## Cl9 Cs3 Ge1 Mn2 (P63/mmc, hexagonal)
r2SCAN+rVV10 results
enthalpy of formation: -1.9 eV/atom

## La1 N1 O2 Ti1 (Ima2, orthorhombic)
HSE06 hybrid DFT results
calculated minimum direct band gap: 2.28 eV
ρ: 6.35 g/cc

## Ag2 Ba1 Ge1 Si1 (I4mm, tetragonal)
r2SCAN meta-GGA results
magnetic moment: 0.0 μB/atom

## As1 Lu4 Nb3 O16 (P-4, tetragonal)
r2SCAN+rVV10 results
enthalpy of formation: -3.3 eV/atom

## Br1 F3 (P212121, orthorhombic)
r2SCAN+rVV10 results
position of the strongest Raman peak: 625 cm^-1
absolute Raman efficiency of the dominant line at wavenumbers greater than 50 cm⁻¹: 357.6 10⁻⁹ per cm and steradian
differential Raman cross-section per unit volume summed over all non-LO lines above 50 cm⁻¹: 1385.7 10⁻⁹ per cm and steradian
integrated intensity of the strongest Raman peak relative to the total above 50 cm⁻¹ (LO modes excluded): 26 %
ω_max(Γ) without LO-TO splitting: 640 cm^-1

## Cd1 N1 Th3 (Pm-3m, cubic)
r2SCAN meta-GGA results
ρ: 10.89 g/cc
cohesive energy of the solid: 5.45 eV/atom
D(EF): 0.931 per eV per atom

## B1 Ir3 Ru1 (R3m, rhombohedral)
r2SCAN meta-GGA results
ρ: 18.15 g/cc
energy relative to competing phases: 76 meV atom⁻¹
cohesive energy of the solid: 6.85 eV/atom
D(EF): 0.70 per eV per atom

## Pt1 Ra1 Sb1 (P-6m2, hexagonal)
DFT (PBEsol) results
ρ: 9.93 g/cc
D(EF): 0.74 per eV per atom

## B3 Li9 Sb2 (C2/m, monoclinic)
r2SCAN meta-GGA results
magnetic moment: 0.0 μB/atom

## Al1 K1 Ni2 O6 (P-31m, trigonal)
DFT (PBEsol) results
magnetic moment: 0.0 μB/atom

## Ba1 Ge1 Ni2 (Pmmn, orthorhombic)
r2SCAN meta-GGA results
cell volume per atom: 27 Å3/atom

## half-Heusler CaAuBi
r2SCAN+rVV10 results
ρ: 9.15 g/cc
energy relative to competing phases: -94 meV atom⁻¹
cohesive energy of the solid: 3.65 eV/atom
D(EF): 0.09 per eV per atom

## TiNb2Mo (F-43m)
PBEsol with the coupling to phonons results
Sommerfeld coefficient: 32.26 mJ/(mol K²)

## Au3 Cs2 (Immm, orthorhombic)
r2SCAN+rVV10 results
magnetic moment: 0.0 μB/atom

## kyawthuite (BiSbO4)
r2SCAN meta-GGA results
ω_max(Γ) without LO-TO splitting: 774 cm^-1
position of the strongest Raman peak between 700 and 1400 cm⁻¹: 774 cm^-1
scattering efficiency S of the strongest band at Raman shifts from 700 to 1400 cm⁻¹: 17.2 10⁻⁹ per cm and steradian
total Raman efficiency S_tot in the 700–1400 cm⁻¹ window without LO lines: 27.9 10⁻⁹ per cm and steradian
integrated intensity of the strongest Raman peak between 700 and 1400 cm⁻¹ relative to the whole spectrum: 1 %
experiment: highest zone-centre phonon 783 cm⁻¹ (powder, Raman)

## Ba2 N2 Ni1 Pt1 (P42/mnm, tetragonal)
r2SCAN meta-GGA results
enthalpy of formation: -0.7 eV/atom

## ZrTeS2 (P21/m)
r2SCAN+rVV10 results
low-frequency dielectric constant: 24

## Bi2 Pd3 S2 (C2/m, monoclinic)
r2SCAN+rVV10 results
enthalpy of formation: -0.4 eV/atom

## Os1 Si2 (C2/m, monoclinic)
r2SCAN meta-GGA results
ρ: 9.65 g/cc
energy relative to competing phases: 72 meV atom⁻¹
cohesive energy of the solid: 6.23 eV/atom
D(EF): 0.09 per eV per atom
experiment: Os1 Si2 (orthorhombic, Cmce): density 9.66 g/cm³ (X-ray density, X-ray diffraction)

## Hg3 Mo2 O8 (C2/m, monoclinic)
r2SCAN+D4 results
magnetic moment: 0.0 μB/atom

## Ag1 Al8 Cd1 (R3m, rhombohedral)
isotropic Eliashberg theory in r2SCAN results
isotropic Eliashberg Tc (r2SCAN): 0.2 K

## Hg2 Na1 Pb2 Sr1 (P-6m2, hexagonal)
DFT (PBE) results
magnetic moment: 0.0 μB/atom

## N3 P1 Ti1 (C2/c, monoclinic)
r2SCAN meta-GGA results
magnetic moment: 0.0 μB/atom

## Al1 F5 K2 (P4/mmm, tetragonal)
HSE06 hybrid DFT results
calculated energy band gap: 8.8 eV